Computed values

Q: What does HSE give for the (101) face of cubic Ti6CSb2 (space group Fm-3m, No. 225) (14.3 Å film)?
A: The density of states within about 0.2 eV of the Fermi level is 0.570 states/eV per atom.

Task: estimate the HSEsol result for the (100) face of orthorhombic Ca2Zn3 (space group Immm, No. 71) (4.4 Å film).
Answer: calculated band gap 0.00 eV

Q: What does MACE-MPA-0 (machine-learned potential) give for the (110) face of orthorhombic Mn3Pt2Ni5 (space group Pmmm, No. 47) (8.4 Å film)?
A: The surface energy is 1.63 J/m2.

Q: What does GAM give for Nb_Hf in monoclinic HfTi5N5 (space group C2/m, No. 12) (1 in 4)?
A: The density of states within about 0.4 eV of the Fermi level is 0.486 states/eV per atom.

Task: estimate the HSE result for tetragonal Cu2ZnAlSe4 (space group I-42m, No. 121).
Answer: density of states within about 0.4 eV of the Fermi level 0.411 states/eV per atom

Q: What does LDA give for a neutral Tl-on-I antisite (site 1 of 2) in K2ScTlI6 (space group R3) (30-atom cell)?
A: The net spin moment of the cell is 0.090 μB and the largest spin moment on one atom is 0.188 μB.

Q: What does PET-OMat-S+D3(BJ) (machine-learned potential) give for C substituting for P (next to 1 Al and 3 Ga) in Ga7AlN6P2 (space group Cm) (1 in 4)?
A: The substitution energy is 1.13 eV.

When TiIrGe (Pnma) is measured, the Debye temperature is 399 K (polycrystal, calorimetric, T^3 term of low-temperature specific heat).
Q: What does GGA-PBEsol give for hexagonal TiIrGe (space group P-6m2, No. 187)?
A: The elastic constant C33 is 375.2 GPa, the elastic constant C44 is 64.61 GPa, the Poisson's ratio (Hill average) is 0.318, the longitudinal speed of sound in a polycrystal is 5.294 km/s, the transverse speed of sound in a polycrystal is 2.733 km/s and the elastic Debye temperature is 371.6 K.

Q: What does HSE12s give for Ta2Si (space group I4/mcm)?
A: The density of states within about 0.4 eV of the Fermi level is 0.451 states/eV per atom.

Task: estimate the GGA-PBEsol result for a slab cut parallel to the (110) plane of CaMgY2 (about 8 Å thick (on the ordered crystal's own axes), with Sr for the outermost Ca).
Answer: work function 2.90 eV

Task: estimate the PET-OMat-S+D3(BJ) (machine-learned potential) result for monoclinic Cs2Ge3Te5 (space group C2/m, No. 12) (remark: without LO-TO splitting).
Answer: highest zone-center phonon frequency 206 cm-1

Q: What does r2SCAN+SOC give for Si_Ga in tetragonal LaRh2GaGe (space group I4mm, No. 107) (1 in 5)?
A: The density of states within about 0.4 eV of the Fermi level is 0.469 states/eV per atom.

Q: What does r²SCAN give for monoclinic Sn4SeSTe2 (space group Pm, No. 6)?
A: The bulk modulus is 21 GPa.

Q: What does PET-OMat-S (machine-learned potential) give for Pb_Mo in tetragonal TaMo2 (space group I4/mmm, No. 139) (1 in 18)?
A: The substitution energy is 2.83 eV.

Task: estimate the PET-OMAD-S (machine-learned potential) result for Nb_Mo⁰ (site 3 of 3) in tetragonal NbMo11Al4 (space group I-42m, No. 121) (32-atom cell, from the pure elements).
Answer: formation energy 0.05 eV

Task: estimate the N12 result for Be substituting for B in a sheet of UB2O6 (1 in 6).
Answer: net spin moment of the cell 1 μB and largest spin moment on one atom 0.276 μB